First-principles data

| Crystal | Symmetry | experiment | Theory | Formation energy per atom [eV atom⁻¹] |
|---|---|---|---|---|
| Tl3Nd2YTe6 | C2/m | - | r2SCAN+rVV10 | -1.2 |
| Al10Ge2O19 | Cmc21 | - | r²SCAN | -3.0 |
| FrZnVF6 | Imma | - | r2SCAN+U | -3.0 |
| Rb3Ce2SnS6 | C2/m | - | r2SCAN+rVV10 | -1.7 |
| CaZnGaAl2 | I4mm | - | r²SCAN | -0.4 |
| Cs3Tm3PaS8 | R-3m | - | r2SCAN+rVV10 | -2.1 |
| V5Zn2Ga2 | C2/m | - | r²SCAN | -0.1 |
| V5Ru4Ir | P4/mmm | - | r²SCAN | -0.3 |
| MnRuSi2 | Pmma | - | r²SCAN | -0.4 |
| ThGa2 | P6/mmm | ThGa2 (I41/amd): formation enthalpy -165.3 kJ/mol (298.15 K, high-temperature gallium solution calorimetry) | r²SCAN | -0.7 |
| PbTc2O6 | R-3m | - | r²SCAN | -1.6 |
| Ba4SbBr3 | P2/c | - | r2SCAN+rVV10 | -1.8 |
| Rb4RhAsCl12 | P4/mmm | - | r2SCAN+rVV10 | -1.5 |
| NaLiYCl5 | C2/c | - | r2SCAN+rVV10 | -2.4 |
| Ag3AuTe2 | P-1 | - | r2SCAN+rVV10 | -0.1 |
| Sr2Ag3ZnAl4 | P-4m2 | - | r²SCAN | -0.3 |